Calculated properties

- orthorhombic SnAg$_{3}$: anisotropic Eliashberg theory in r²SCAN superconducting temperature by anisotropic Eliashberg theory in r2SCAN 0.0 K; vs measured: superconducting temperature = 1.36 K
- Bi2OS2 (space group P4/nmm): HSE06 hybrid DFT computed least direct gap 1.28 eV; vs measured: optical gap = 0.99 eV (from a Tauc plot that assumes a direct transition, at an unstated temperature, by diffuse reflectance, on a powder)
- langasite-type NbAl$_{3}$Ca$_{3}$Si$_{2}$O$_{14}$, temperature: 300: Boltzmann equation in PET-MAD, on a structure that the potential relaxed and DFT didn't mean lattice thermal conductivity at 300 K by the Boltzmann equation in a learned potential 1.61 W/(m K), lattice thermal conductivity in its best direction at 300 K by the Boltzmann equation in a learned potential 1.79 W/(m K), lattice thermal conductivity in its worst direction at 300 K by the Boltzmann equation in a learned potential 1.52 W/(m K), ratio of the best direction's lattice thermal conductivity to the worst's at 300 K by the Boltzmann equation in a learned potential 1.18, mean lattice thermal conductivity with one isotope of each element at 300 K by the Boltzmann equation in a learned potential 1.63 W/(m K), mean width of the phonons, as a share of their frequency, at 300 K by the Boltzmann equation in a learned potential 4.73 %
- GaY$_{3}$O (space group Pnma): r2SCAN meta-GGA shear modulus 34 GPa, Young's modulus 90 GPa